Compound; Symmetry; System; Theory; Remark; Result; measured
orthorhombic Mo3WS8; Pmm2, orthorhombic; (010)-plane biaxial strain: +1%; rSCAN; -; me* 0.63 m0; -
rhombohedral InBAs2; R3m, rhombohedral; -; LDA; -; formation energy per atom 0.3 eV per atom; -
cubic perovskite lead titanate; -; -; PBE; -; volume 13 Å³/atom; PbTiO3 (P4mm): volume = 12.63 Å³/atom (diffraction)
SnGeS2; -; 2D sheet, fixed SnGeSe2 cell; PBE0@PBE; -; calculated minimum direct band gap 2.861 eV; -
monoclinic SnSiO4; Cc, monoclinic; -; HSE06; -; calculated minimum direct band gap 4.584 eV; -
tetragonal Al8Co4Sc; I4/mmm, tetragonal; (110)-plane biaxial strain: -0.8%; PBEsol; -; "DOS within ~0.4 eV of EF 0.649 states/eV per atom; energy difference ΔE with respect to the unstrained lattice 1.687 meV atom⁻¹; half-trace of the in-plane stress tensor (compression negative) -2.463 GPa"; -
tetragonal hafnium silicon selenide; P4/nmm, tetragonal; +2% biaxial strain parallel to (001), zero out-of-plane strain; PBEsol; without LO-TO splitting; maximum zone-center phonon frequency (no LO-TO splitting) 324 cm⁻¹; -
cubic CuNi2Ti; Fm-3m, cubic; -; PBEsol; -; "DOS within ~0.2 eV of EF 0.915 states/eV per atom; ⟨vF⟩ 3.335 10⁵ m/s"; -
rhombohedral cadmium chloride; R-3m, rhombohedral; -; optB88-vdW; -; min. optical phonon freq. at Γ (imag. as negative) 129.5 cm⁻¹; -
rhombohedral Pb3Si3N8; R3, rhombohedral; -; AM05; doubtful: the gap is so narrow that the bands may be inverted; me* 0.14 m0; -
orthorhombic Nb2Hf3Ti2C7; Imm2, orthorhombic; pressure: 20 GPa; PET-MAD-S 1.6 (machine-learned potential); -; volume 11 Å³/atom; -
orthorhombic NbTiO4; Pmma, orthorhombic; -2.25% strain along the [010] axis, no transverse cell relaxation; r2SCAN; -; "energy difference ΔE with respect to the unstrained lattice 5.068 meV atom⁻¹; σ_uniaxial (tensile > 0) -3.742 GPa"; -
rhombohedral SnRh4As; R-3m, rhombohedral; -; PBEsol; -; "ρ 10.11 g cm⁻³; mean NN distance 2.454 angstrom; a 4.123 angstrom; c-axis length 20.26 angstrom; average of the 8 shortest interatomic distances from the Sn site 2.595 angstrom"; -
3C-germanium carbide; -; (001)-plane biaxial strain: +1%; PBEsol; -; volume 12 Å³/atom; -
ReMoWS6; -; 2D sheet, uniaxial strain of -2.4% in the sheet plane, transverse to the shortest primitive vector; PBEsol; -; "DOS within ~0.2 eV of EF 0.698 states/eV per atom; energy difference ΔE with respect to the unstrained lattice 5.109 meV atom⁻¹; 2D uniaxial stress σ (positive in tension) -1.790 N/m"; -
cubic Ag6ZnCl8; Fm-3m, cubic; -; GFN1-xTB (tight binding); -; me* 0.72 m0; -
trigonal gadolinium oxyselenide; P-3m1, trigonal; under uniaxial strain of +1.5% in the [0001] direction; PBEsol; -; "a 3.836 angstrom; c-axis length 6.916 angstrom; ρ 8.014 g cm⁻³; mean NN distance 2.431 angstrom; shortest O nearest-neighbour distance 2.292 angstrom; longest O–X distance (X = first-shell neighbor) 2.316 angstrom"; unstrained Gd2O2Se (P-3m1): a = 3.891, c = 6.883 Å (single crystal, single-crystal diffraction)
rhombohedral ZnHgSeTe; R3m, rhombohedral; (10-10)-plane biaxial strain: -3%; r2SCAN+rVV10; -; volume 28 Å³/atom; -
rhombohedral MgSO; R3m, rhombohedral; -; HSE06; -; calculated minimum direct band gap 0.591 eV; -
cubic TiZrBa2O6; Fm-3m, cubic; under uniaxial strain of +3% in the [001] direction; LDA; -; "energy difference ΔE with respect to the unstrained lattice 9.670 meV atom⁻¹; σ_uniaxial (tensile > 0) 7.782 GPa"; -
trigonal lanthanum gadolinium oxide; P3m1, trigonal; -; PBEsol; -; volume 15 Å³/atom; -
rock-salt lanthanum monotelluride; -; -; PBE; -; "elastic stiffness coefficient c44 8.83 GPa; Poisson's ratio (Voigt–Reuss–Hill average) 0.323"; -
monoclinic Ta4ZrC5; C2/m, monoclinic; (001)-plane biaxial strain: +2.4%; PET-OMat-S (machine-learned potential); -; volume 12 Å³/atom; -
orthorhombic NbMnS4; Amm2, orthorhombic; +2.4% biaxial strain parallel to (100), zero out-of-plane strain; rev-vdW-DF2; doubtful; "DOS within ~0.4 eV of EF 0.475 states/eV per atom; energy difference ΔE with respect to the unstrained lattice 10.29 meV atom⁻¹"; -